Simulation summary

Crystal	Symmetry	Case	Functional	Remark	Result	expt.
VMoNi8	P4/m, No. 83	ε_[100] = -0.8%, uniaxial	PBEsol	-	density of states within about 0.2 eV of the Fermi level 1.185 states/eV per atom; energy relative to the unstrained cell 0.460 meV/atom; uniaxial stress, positive in tension -1.487 GPa	-
In2GaP2As	I4mm	-	WC	-	density of states within about 0.2 eV of the Fermi level 0.530 states/eV per atom	-
arsenic dioxide (AsO2)	I41/amd, No. 141	-	HSE06	-	density of states within about 0.2 eV of the Fermi level 0.209 states/eV per atom	-
Tl2Te5	C2/m, No. 12	-	HSE06	-	density of states within about 0.2 eV of the Fermi level 0.216 states/eV per atom	-
Co3Ga2Al2	R-3m, No. 166	-	MS2	-	density of states within about 0.2 eV of the Fermi level 0.728 states/eV per atom	-
Ni3Si4	C2/m, No. 12	(010) plane strained biaxially by +1.2%	SG4	doubtful: the k-mesh, or the interpolation on it, may be too coarse	density of states within about 0.2 eV of the Fermi level 0.328 states/eV per atom	-
Ti2Pt6B	Fm-3m	-	BEEF-vdW	-	density of states within about 0.2 eV of the Fermi level 1.317 states/eV per atom; spin polarisation near the Fermi level 71.11 %; largest spin moment on one atom 0.908 μB	-
Ag2InBi3	Amm2, No. 38	-	MGGAC	-	density of states within about 0.2 eV of the Fermi level 0.398 states/eV per atom	-
Cu2Ni3Sn2	Cm, No. 8	-	LDA	-	density of states within about 0.2 eV of the Fermi level 0.645 states/eV per atom	-
Mg5RhCu	P4/mmm, No. 123	in the unit cell of Mg5RhAg	TM	-	density of states within about 0.2 eV of the Fermi level 0.434 states/eV per atom	-
Mo2B	P-31m	on the lattice of Mo2C	LDA	-	density of states within about 0.2 eV of the Fermi level 0.493 states/eV per atom	-
C11b NbSi2	I4/mmm	-	r2SCAN	-	density of states within about 0.2 eV of the Fermi level 0.287 states/eV per atom; mean Fermi velocity 7.316 10⁵ m/s; shear modulus (Hill average) 140.9 GPa; Young's modulus (Hill average) 334.6 GPa; energy relative to the P6422 structure 118.1 meV/atom; Poisson's ratio (Hill average) 0.188	NbSi2 (P6222): shear modulus = 153.2 GPa (single crystal, resonant ultrasound spectroscopy), Young's modulus = 362.8 GPa (single crystal, resonant ultrasound spectroscopy), Poisson's ratio = 0.18 (295 K, resonant ultrasound)
Nb3Al2Mo4	P-3m1, No. 164	ε_[1-100] = -4.5%, uniaxial	PBEsol	-	density of states within about 0.2 eV of the Fermi level 0.644 states/eV per atom; energy relative to the unstrained cell 20.43 meV/atom; uniaxial stress, positive in tension -9.252 GPa	-
MoPd	Pmma	+1.5% biaxial strain in the (100) plane	r2SCAN	-	density of states within about 0.2 eV of the Fermi level 0.773 states/eV per atom; mean Fermi velocity 3.779 10⁵ m/s; energy relative to the unstrained cell 9.435 meV/atom; mean in-plane stress, positive in tension 6.517 GPa	-
Zr2Ir3CuSi4	P-4m2	-	LDA	-	density of states within about 0.2 eV of the Fermi level 0.429 states/eV per atom	-
Fe2Mn	P-3m1	-	LDA	-	density of states within about 0.2 eV of the Fermi level 1.435 states/eV per atom; mean Fermi velocity 2.612 10⁵ m/s; spin polarisation near the Fermi level 18.42 %; shear modulus (Hill average) 100.3 GPa; Young's modulus (Hill average) 266.0 GPa; elastic constant C11 442.4 GPa	-
niobium subcarbide (Nb2C)	P-3m1, No. 164	(11-20) plane strained biaxially by +2%	vdW-DF2	-	density of states within about 0.2 eV of the Fermi level 0.403 states/eV per atom; mean Fermi velocity 2.818 10⁵ m/s; energy relative to the unstrained cell 14.08 meV/atom; mean in-plane stress, positive in tension 7.440 GPa	-
Ti3Te4	C2/m	-	PBEsol	-	density of states within about 0.2 eV of the Fermi level 0.825 states/eV per atom	-
CuCo2Sn2	Pmma, No. 51	(100) plane strained biaxially by +1.6%	LDA	-	density of states within about 0.2 eV of the Fermi level 0.797 states/eV per atom; spin polarisation near the Fermi level -11.37 %; largest spin moment on one atom 0.169 μB	-
Sc6AlGaO2	Fmmm	-	r2SCAN+SOC	-	density of states within about 0.2 eV of the Fermi level 0.527 states/eV per atom	-
NbW7	P4/mmm, No. 123	-	LDA	-	density of states within about 0.2 eV of the Fermi level 0.385 states/eV per atom	-
RuCo7	Pmmm, No. 47	-	PBEsol	-	density of states within about 0.2 eV of the Fermi level 1.361 states/eV per atom; spin polarisation near the Fermi level -40.01 %; largest spin moment on one atom 1.718 μB	-
W2Co3PtNi2	Pmm2, No. 25	-	optB88-vdW	-	density of states within about 0.2 eV of the Fermi level 0.793 states/eV per atom	-
Fe8Cd	I4/mmm, No. 139	-	r2SCAN	-	density of states within about 0.2 eV of the Fermi level 0.721 states/eV per atom; spin polarisation near the Fermi level -59.67 %; largest spin moment on one atom 2.804 μB	-
Sc2Rh4ZnAl	P4/mmm, No. 123	-	vdW-DF3-opt1	-	density of states within about 0.2 eV of the Fermi level 0.321 states/eV per atom	-
Zr2PtNiSi4	Pm, No. 6	+3% (100) biaxial strain, out-of-plane dimension fixed	TPSS	-	density of states within about 0.2 eV of the Fermi level 0.551 states/eV per atom	-
Ta2Nb4FeIr	Pm, No. 6	in the unit cell of Ta2V4FeIr	LDA	-	density of states within about 0.2 eV of the Fermi level 0.713 states/eV per atom	-
tungsten (W)	Im-3m, No. 229	ε_[111] = -1.5%, uniaxial	WC	-	density of states within about 0.2 eV of the Fermi level 0.462 states/eV per atom; mean Fermi velocity 8.072 10⁵ m/s; energy relative to the unstrained cell 4.924 meV/atom; uniaxial stress, positive in tension -6.499 GPa	-
MgPd3	Pmmn, No. 59	under 12 GPa pressure	LDA	-	density of states within about 0.2 eV of the Fermi level 0.743 states/eV per atom	-
Sr2PdLiAs2	P-6m2, No. 187	-	N12-SX	-	density of states within about 0.2 eV of the Fermi level 0.236 states/eV per atom	-
Mn3Si	Pm-3n	at 8 GPa	r2SCAN	-	density of states within about 0.2 eV of the Fermi level 0.985 states/eV per atom; spin polarisation near the Fermi level 63.30 %; largest spin moment on one atom 1.650 μB	Mn3Si (D0_3, Fm-3m) at ambient pressure: ordered moment = 0.19 μB (for Mn, 4.2 K, B/D sites)
Hf2Ti2IrCu	P4/mmm, No. 123	-	AM05	-	density of states within about 0.2 eV of the Fermi level 0.485 states/eV per atom	-